orthorhombic tridymite (SiO2) (C2221): theory against experiment

Density. Calculations give 2.163 g/cm³ with DFT-PBEsol, 2.117 g/cm³ with DFT-PBE, 2.146 g/cm³ with DFT-HSE06 and 2.21 g/cm³ with DFT-r2SCAN. Measurements give 2.26 g/cm³ (α-tridymite, natural mineral).

Volume. Calculations give 14.9 Å³/atom with DFT-r2SCAN, 15.76 Å³/atom with SevenNet-l3i5 (machine-learned potential), 15.5 Å³/atom with DFT-HSE06, 16.07 Å³/atom with TPSS, 16.03 Å³/atom with N12, 13.2 Å³/atom with DFT (LDA), 13.91 Å³/atom with WC, 14.44 Å³/atom with PET-MAD-S 1.6+D3(BJ) (machine-learned potential), 14.3 Å³/atom with PBE+D4, 15.07 Å³/atom with RPBE, 15.7 Å³/atom with DFT-PBE, 14.77 Å³/atom with MACE-MPA-0+D3(BJ) (machine-learned potential), 15.74 Å³/atom with revTPSS and 15.3 Å³/atom with DFT-PBEsol. In the lab it is 15.08 Å³/atom (diffraction).